C2H9N4O4P [Cc, no. 9], P = 1 GPa by PET-OMat-S+D3(BJ) (machine-learned potential) => atomic volume 9 Å³/atom; vs measured: C2H9N4O4P (Cc) at ambient pressure: volume = 9.31 Å³/atom (293 K, diffraction)
CsKNaYCl6 [F-43m, no. 216] by GGA-PBEsol (remark: doubtful) => directionally averaged hole effective mass (harmonic mean) 1.735 m_e
Zr3Au5 [P4/mmm] by DFT-LDA => density of states N(E) averaged over approximately E_F ± 0.2 eV 0.658 states/eV per atom
Sr3Al2O6 [R-3c] by r²SCAN => shear modulus (VRH average) 22.14 GPa, Hill Young's modulus E_H 60.43 GPa, elastic constant C11 150.8 GPa, elastic constant C12 94.56 GPa, elastic constant C13 30.91 GPa